Calculated properties

At the r2SCAN meta-GGA level, Cu$_3$Hf$_2$Rh (P4mm, no. 99) (at 16 GPa) (remark: without LO-TO splitting) shows a highest Γ-point phonon frequency of 236 cm⁻¹.
At the PET-MAD-S 1.6 (machine-learned potential) level, MoP$_2$V (Pmc2$_1$, no. 26) (remark: without LO-TO splitting) shows a highest Γ-point phonon frequency of 408 cm⁻¹.
According to HSE06 hybrid DFT, MoRhTaW (P4mm, no. 99) (remark: without LO-TO splitting) has a highest Γ-point phonon frequency of 263 cm⁻¹.
According to GGA-PBEsol, Sc4InSiC2 (P-6m2) (remark: without LO-TO splitting) has a highest Γ-point phonon frequency of 551 cm⁻¹.
At the GGA-PBEsol level, Ag$_2$P$_4$Sn$_2$Sr$_3$ (P-3m1, no. 164) (remark: without LO-TO splitting) shows a highest Γ-point phonon frequency of 284 cm⁻¹.
According to PET-OMat-S (machine-learned potential), AgIn$_4$Ni (P4/mmm, no. 123) (at 3 GPa) (remark: without LO-TO splitting) has a highest Γ-point phonon frequency of 191 cm⁻¹.
At the SevenNet-l3i5 (machine-learned potential) level, Cs2NaZnF6 (Fm-3m) (at 4 GPa) (remark: without LO-TO splitting) shows a highest Γ-point phonon frequency of 389 cm⁻¹.
At the GGA-PBEsol level, calcite CCaO$_3$ (R-3c, no. 167) (+0.75% isotropic strain within the (10-10) plane) (remark: without LO-TO splitting) shows a highest Γ-point phonon frequency of 1430 cm⁻¹. In the lab, CCaO3 (calcite, R-3c) shows a highest zone-centre phonon of 1440 cm⁻¹ (powder, film, micro-Raman).
At the r2SCAN meta-GGA level, HgMgSe$_2$ (P-4m2, no. 115) (+1.2% isotropic strain within the (001) plane) (remark: without LO-TO splitting) shows a highest Γ-point phonon frequency of 279 cm⁻¹.
According to PET-MAD-S 1.6 (machine-learned potential), L12 Rh$_3$V (-2.4% strain applied along the [001] axis) (remark: without LO-TO splitting) has a highest Γ-point phonon frequency of 246 cm⁻¹.
At the r2SCAN meta-GGA level, HfLu$_2$MgO$_6$ (R3, no. 146) (remark: without LO-TO splitting) shows a highest Γ-point phonon frequency of 674 cm⁻¹.
According to r2SCAN meta-GGA, Au$_2$Ga$_2$SeTe$_3$ (C2, no. 5) (-3.6% isotropic strain within the (001) plane) (remark: without LO-TO splitting) has a highest Γ-point phonon frequency of 232 cm⁻¹.
According to GGA-PBEsol, Al$_4$As$_4$CdS (R3m, no. 160) (-0.5% isotropic strain within the (10-10) plane) (remark: without LO-TO splitting) has a highest Γ-point phonon frequency of 450 cm⁻¹.
At the GGA-PBEsol level, CdSc$_3$Zn$_2$ (P4/mmm, no. 123) (remark: without LO-TO splitting) shows a highest Γ-point phonon frequency of 216 cm⁻¹.
According to optPBE-vdW, Ag$_2$GeHgS$_3$Te (Cm, no. 8) (-1.5% isotropic strain within the (001) plane) (remark: without LO-TO splitting) has a highest Γ-point phonon frequency of 341 cm⁻¹.
At the r2SCAN meta-GGA level, Ge$_7$SiSn$_4$ (P3m1, no. 156) ((0001) in-plane biaxial strain of -3%, no out-of-plane cell relaxation) (remark: without LO-TO splitting) shows a highest Γ-point phonon frequency of 381 cm⁻¹.